Calculated properties

Formula; Symmetry; System; Functional; Remark; ΔH_f [eV/atom]; measured
monoclinic Gd₂O₃; C2/m, monoclinic; -; DFT (PBEsol); -; -3.56; formation enthalpy -433.9 kcal/mol (B form, 298 K)
orthorhombic InO₇Ti₂Y; Imma, orthorhombic; -; DFT (r2SCAN); -; -3.10; -
orthorhombic CaIrMg₂; Cmcm, orthorhombic; -; vdW-DF2; -; -0.57; -
In4SeS; P-3m1; -; rVV10; -; -0.36; -
tetragonal HgMgPd₂Sr; I4̄m2, tetragonal; -; r²SCAN+SOC; -; -0.58; -
wurtzite SZn; P6₃mc, hexagonal; -; LAK; doubtful: it includes the strain energy of another functional's geometry; -1.11; SZn (cubic, F-43m): formation enthalpy -205.2 kJ/mol (298 K)
monoclinic Pd₅Ru; C2/m, monoclinic; -; MACE-MPA-0 (machine-learned potential); -; 0.11; -
monoclinic S₅Se₂Sn₇; C2/m, monoclinic; -; MACE-MPA-0 (machine-learned potential); -; -0.41; -
rhombohedral CaN₂Zr; R3̄m, rhombohedral; -; DFT-LDA; -; -2.18; -
orthorhombic Al₄Cu₂NiRh; Imma, orthorhombic; -; hybrid DFT (HSE06); doubtful: it includes the strain energy of another functional's geometry; -0.64; -
orthorhombic Al₂AsIn₂Sb₃; Fmm2, orthorhombic; -; DFT (r2SCAN); -; -0.29; -
La3AuO6; P2/m; -; SevenNet-0+D3(BJ) (machine-learned potential); -; -2.80; -
orthorhombic Au₂Ni; Cmmm, orthorhombic; Amm2-type ordering; DFT (PBEsol); doubtful: it relaxed to a cell whose proportions differ from the given one's by over 8%; 0.08; -
trigonal Se₂Sn₃Te₄; P3̄m1, trigonal; -; rVV10; -; -0.16; -
Al2NP; R3m; -; SCAN; -; -0.84; -
orthorhombic CoO₄V; Cmmm, orthorhombic; -; DFT (r2SCAN); -; -1.96; -
rhombohedral AlPt; R3̄m, rhombohedral; -; rev-vdW-DF2; -; -0.80; AlPt (P213): formation enthalpy -199.9 kJ/mol (quoted from the de Boer and Pretorius compilations)
WC-type ZrSe; P-6m2; -; hybrid DFT (HSE06); -; -1.59; -
rhombohedral O₁₂Sc₆Te; R3̄, rhombohedral; -; SOGGA11; doubtful: it includes the strain energy of another functional's geometry; -2.63; -
orthorhombic O₈Ti₅Zr; Cmmm, orthorhombic; -; DFT (PBEsol); -; -2.93; -
tetragonal CGa₂LaOs₂; P4/mmm, tetragonal; -; BLYP; doubtful: it includes the strain energy of another functional's geometry; -0.23; -
hexagonal AsC₂SeZr₄; P6̄m2, hexagonal; -; DFT (r2SCAN); -; -1.30; -
trigonal SSe₃Sn₃Te₂; P3m1, trigonal; -; HSE06+D3(BJ); doubtful: it includes the strain energy of another functional's geometry; -0.31; -
tetragonal Cr₈Hf₂TaV; P4̄m2, tetragonal; -; DFT (PBEsol); -; -0.07; -